PBE gives orthorhombic Li$_8$SiGeO$_8$ [Amm2] (+0.5% uniaxial deformation along [010]) a hole effective mass (harmonic mean over directions) of 2.904 mₑ, an elastic strain energy of 0.068 meV atom⁻¹ and a tension-positive uniaxial stress of 0.706 GPa. MACE-MPA-0 (machine-learned potential) gives monoclinic LiCrS$_2$ [C2/m] a cell volume per atom of 16.0 Å³/atom. Experimentally, LiCrS2 (P-3m1) has a volume of 15.57 Å³/atom (diffraction). SevenNet-l3i5 (machine-learned potential) predicts that PtCoGeSi [Pm] has a frequency of the lowest Γ-point optical mode (negative values denote imaginary frequencies) of 51.48 cm⁻¹. PBE+D3(BJ) predicts that orthorhombic W$_3$VS$_8$ [Pmm2] has a unit-cell parameter a of 3.152 Å, a b of 11.92 Å, a unit-cell edge length c of 5.464 Å, a ρ$_{calc}$ of 6.950 g/cm^3, an average nearest-neighbor distance of 2.381 Å and a min. V–1NN distance of 2.342 Å. rigid-ion Morse (force field) gives hexagonal Mg$_2$ZnO$_3$ [P$\bar{6}$m2] (-0.5% (0001) biaxial strain) an elastic strain energy of 0.485 meV atom⁻¹ and an average in-plane stress (σ$_{xx}$ + σ$_{yy}$)/2 (tensile > 0) of -1.417 GPa. r2SCAN+D3(BJ)-ATM predicts that tetragonal KNbO$_3$ (under uniaxial strain of -2.25% in the [110] direction, other dimensions fixed) (remark: without LO-TO splitting) has a highest-frequency Γ mode without LO–TO splitting of 625 cm⁻¹. Measurements on unstrained KNbO3 (orthorhombic perovskite, Amm2) find a highest zone-centre phonon of 602 cm⁻¹ (ceramic, 300 K, Raman scattering). PBE gives cubic HfCoSi [F$\bar{4}$3m] a density of states within about 0.2 eV of the Fermi energy of 1.780 states/eV per atom, an avg. Fermi velocity v$_F$ of 1.651 10⁵ m/s and a maximum atom-resolved spin moment of 0.000 μB. PBE+D3(BJ) gives monoclinic W$_2$MoS$_4$Se$_2$ [Cm] a cell volume per atom of 18.3 Å³/atom. GFN1-xTB (tight binding) gives GaAs (-1% (001) biaxial strain) a cell volume per atom of 23.8 Å³/atom. In experiments on unstrained GaAs (F-43m), the volume is 22.59 Å³/atom (diffraction). LDA gives Nb2WVS8 [No. 156] a density of states within about 0.4 eV of the Fermi energy of 0.538 states/eV per atom, a spin polarization near the Fermi level of -3.36 % and a maximum atom-resolved spin moment of 0.355 μB. MACE-MPA-0 (machine-learned potential) predicts that hexagonal NaNbSe$_2$ [P6$_3$/mmc] has a cell volume per atom of 20.8 Å³/atom. In experiments on NaNbSe2 (P63/mmc), the volume is 20.10 Å³/atom (diffraction). MACE-MPA-0+D3(BJ) (machine-learned potential) predicts that Hg2SnSe4 [I-4] (-3% biaxial strain in the (001) plane) has a cell volume per atom of 27.6 Å³/atom. When unstrained Hg2SnSe4 (I-4) is measured, the volume is 27.55 Å³/atom (diffraction). r2SCAN gives rock-salt SnSb [Fm$\bar{3}$m] (+1% uniaxial deformation along [001]) a calculated energy band gap of 0.00 eV. As measured, unstrained SnSb (alloy, R-3m) has a band gap of 0 eV (metallic, no gap). SevenNet-0+D3(BJ) (machine-learned potential) predicts that orthorhombic BaCaHf$_2$O$_6$ [Pmm2] (at 6 GPa) has a cell volume per atom of 13.7 Å³/atom. PBE gives KTaO3 [Pm-3m] (+1.6% biaxial strain in the (111) plane) a cell volume per atom of 13.1 Å³/atom. Experimentally, unstrained KTaO3 (Pm-3m) has a volume of 12.69 Å³/atom (298 K, diffraction). LDA gives BaSrZrHfO6 [Pmmm] (at 2.5 GPa) a cell volume per atom of 13.7 Å³/atom. PBE gives a 2D sheet of InS (in the InSe lattice) a frequency of the lowest Γ-point optical mode (negative values denote imaginary frequencies) of 42.53 cm⁻¹. PBEsol predicts that MoP [P63/mmc] (started as NiAs type) has a ρ$_{calc}$ of 7.468 g/cm^3, an average nearest-neighbor distance of 2.440 Å, a unit-cell parameter a of 3.191 Å, a unit-cell edge length c of 6.402 Å and a min. NN distance for Mo of 2.440 Å. In experiments on MoP (P-6m2), the density is 7.34 g/cm³. LDA predicts that tetragonal ZnSnO$_2$ [P4mm] has a calculated smallest direct gap of 1.875 eV. revPBE gives orthorhombic Fe$_3$C [Pnma] (-1.6% (001) biaxial strain) a density of states within about 0.4 eV of the Fermi energy of 0.822 states/eV per atom, a spin polarization near the Fermi level of -14.26 % and a maximum atom-resolved spin moment of 1.922 μB. PBE gives alpha-cristobalite SiO$_2$ [P4$_1$2$_1$2] (-0.5% uniaxial deformation along [001]) (remark: without LO-TO splitting) a highest-frequency Γ mode without LO–TO splitting of 1171 cm⁻¹. When unstrained SiO2 (P41212) is measured, the highest zone-centre phonon is 1196 cm⁻¹ (powder, infrared spectroscopy). PBE gives Mg2GeHfO6 [R3] a CBM effective mass of 0.45 mₑ. r2SCANh gives Pb2SnTiO6 [P4/mmm] a calculated energy band gap of 2.90 eV. MACE-MPA-0 (machine-learned potential) predicts that orthorhombic RbFe$_2$S$_3$ [Cmcm] (+1.6% uniaxial deformation along [100]) has a cell volume per atom of 22.3 Å³/atom. Experimentally, unstrained RbFe2S3 (Cmcm) has a volume of 23.52 Å³/atom (diffraction). PBE predicts that GaSb (in the GaBi lattice) has a longitudinal wave speed c$_L$ in a polycrystal of 3.483 km s⁻¹, a S-wave velocity of the polycrystalline material of 2.269 km s⁻¹ and an elastic Debye temperature θ$_D$ of 229.6 K. As measured, unstrained GaSb (F-43m) has a longitudinal speed of sound of 4.3 km/s, a transverse speed of sound of 2.52 km/s and a Debye temperature of 266 K (referred to 0 K). LDA (VWN) predicts that monoclinic Fe$_9$MnPtPd [Pm] has a density of states within about 0.4 eV of the Fermi energy of 1.210 states/eV per atom, a spin polarization near the Fermi level of -4.94 % and a maximum atom-resolved spin moment of 2.622 μB. PBEsol predicts that hexagonal AuCo$_2$Sn [P$\bar{6}$m2] (ferromagnetic configuration) has a net spin moment of 0.59 μ_B/atom. r2SCAN gives a 2D sheet of HfSnS$_4$ an IP of 6.95 eV. PBE gives trigonal Ge$_5$Si$_7$ [P3m1] an elastic stiffness constant C$_{33}$ of 182.0 GPa, an elastic stiffness constant C$_{44}$ of 44.42 GPa, a Voigt-Reuss-Hill Poisson ratio ν$_{VRH}$ of 0.212, a Vickers hardness (empirical model) of 8.208 GPa, a longitudinal wave speed c$_L$ in a polycrystal of 6.458 km s⁻¹ and a S-wave velocity of the polycrystalline material of 3.903 km s⁻¹. MACE-MPA-0 (machine-learned potential) predicts that monoclinic RuCo [C2/m] has a modulus of rigidity (Hill average) of 128.0 GPa, a VRH Young's modulus of 328.8 GPa, a Voigt-Reuss-Hill Poisson ratio ν$_{VRH}$ of 0.285, a longitudinal wave speed c$_L$ in a polycrystal of 6.286 km s⁻¹, a S-wave velocity of the polycrystalline material of 3.448 km s⁻¹ and an elastic Debye temperature θ$_D$ of 495.2 K. r2SCAN predicts that monoclinic YScInN$_3$ [C2/m] ([010]–[001] shear strain: +1.5%) has an average nearest-neighbor distance of 2.287 Å, a min. Sc–1NN distance of 2.249 Å and a maximum distance from Sc to its first-shell neighbors of 2.377 Å. Vashishta (force field) predicts that wurtzite InP [P63mc] has a cell volume per atom of 25.8 Å³/atom. Measurements on InP (F-43m) find a volume of 25.03 Å³/atom (diffraction).